First-principles data

When CuFe31 [Fm-3m, no. 225] is calculated with r2SCAN meta-GGA, the max. atomic moment is 2.84 μ_B, the net magnetization is 2.55 T, the unsigned degree of spin polarisation at E_F is 71 % and the lowest energy among non-FM spin configurations, referenced to FM is 33 meV per magnetic atom. When Ba4O3(0001) [R-3m, no. 166] is calculated with RPBE, the DFT-RPBE CO adsorption energy is -0.96 eV. We ran DFT (PBEsol) on Ta2YN4 [Cmcm, no. 63] and found that its magnetization M is 0.00 μB/atom. When orthorhombic PbF2 is calculated with r2SCAN meta-GGA, the separation between the STH level and the top of the valence band is 2.66 eV and the E_ST(h⁺) is 1.056 eV. We ran r2SCAN meta-GGA on AuHg3Cu8Ge4Te8S8 [Cm, no. 8] and found that its E_f is -0.20 eV per atom. We ran a search for hops corrected in HSE06 (with a learned potential, which alone relaxed some or all structures) on rock-salt BaO [Fm-3m] (ion: O, by: vacancy, directions: 3) and found that its HSE06 hybrid-functional 3D percolation barrier for oxygen vacancy hopping is 0.78 eV. We ran r2SCAN meta-GGA on Y5Sb4Se [Immm, no. 71] and found that its bulk modulus is 67 GPa. When Li2O(1 1 1) [Fm-3m, no. 225] is calculated with r2SCAN meta-GGA, the E_ad of NH3 on a metal(loid) cation is -0.26 eV. We ran r2SCAN meta-GGA on Yb2Zn17 [R-3m] and found that its theoretical band gap is 0.00 eV. When P at infinite dilution in Co5Fe6Mn [Cmmm, no. 65] is calculated with r2SCAN meta-GGA, the solution energy of P relative to its pure element is -0.47 eV, the ΔH_sol(P) at saturation is 0.97 eV and the misfit volume of P is -2.4 Å³. We ran r2SCAN meta-GGA on Sn3HgSbP [P21/m, no. 11] and found that its bulk modulus is 31 GPa. We ran r2SCAN meta-GGA on Zr3InN2(0001) [P63/mmc, no. 194] (remark: on the Zr side of (0001), next to Zr) and found that its r²SCAN barrier height ΔE‡ for dissociating adsorbed NH3 is 0.23 eV, its NH3 dissociation TS energy (r2SCAN) is -0.839 eV and its r2SCAN dissociative adsorption energy of NH3 (adjacent fragments) is -3.32 eV. We ran r2SCAN meta-GGA on SnRu(1 1 0) [Pm-3m, no. 221] and found that its fluorine adsorption energy calculated with the r²SCAN functional is -0.031 eV. We ran r2SCAN meta-GGA on Sr3MnRuO7 [I4mm] and found that its crystallographic density D_x is 5.81 g cm⁻³, its energy relative to the most stable decomposition products is 12 meV/atom, its cohesive energy is 5.36 eV per atom and its total density of states (TDOS) at E_F is 0.14 per eV per atom. As measured, HgPo (Fm-3m) has a density of 11.1 g/cm³ (halite type). When HgPo [Fm-3m] is calculated with r2SCAN+rVV10, the crystallographic density D_x is 11.39 g cm⁻³, the energy relative to the most stable decomposition products is 58 meV/atom, the cohesive energy is 1.57 eV per atom and the total density of states (TDOS) at E_F is 0.60 per eV per atom. When FeLi3O3(1 0 0) [Pnma, no. 62] is calculated with r2SCAN+U, the surface energy per unit area is 1.05 J/m^2. Experiment gives CoSrO3 (Pm-3m) a volume of 11.23 Å³/atom (diffraction). We ran r2SCAN meta-GGA on cubic perovskite CoSrO3 and found that its V/N is 11.0 Å3/atom. We ran r2SCAN meta-GGA on OsNiSb4 [P21/c, no. 14] and found that its magnetization M is 0.00 μB/atom. When CuBS2 [I-42d, no. 122] is calculated with HSE06+D3, the E_f is -0.49 eV per atom. We ran r2SCAN+rVV10 on Sb2AsTe [R-3m, no. 166] and found that its shear modulus G is 15 GPa and its tensile modulus is 43 GPa. When ZnSb2O4 [P42/mbc, no. 135] is calculated with the study of doping limits (r2SCAN, against HSE06's band edges), the n-type doping limit below the conduction band minimum is 0.39 eV and the p-type Fermi-level pinning energy above the valence-band maximum is 1.37 eV. When V8Zn16Bi7HoO48 [P1, no. 1] is calculated with r2SCAN meta-GGA (remark: 4f moments left out), the magnetization M is 0.00 μB/atom. When the (130) surface of Hf4AlC2 [Cmcm] is calculated with DFT (PBEsol), the work function is 4.00 eV. When a N interstitial in Ni7Mn [Fm-3m, no. 225] is calculated with r2SCAN meta-GGA, the E_b of one added N atom is -0.75 eV, the ΔV_rel(N_i) is 8.7 Å³ and the M_tot(host cell + one N atom) − M_tot(host cell) is -0.23 μ_B.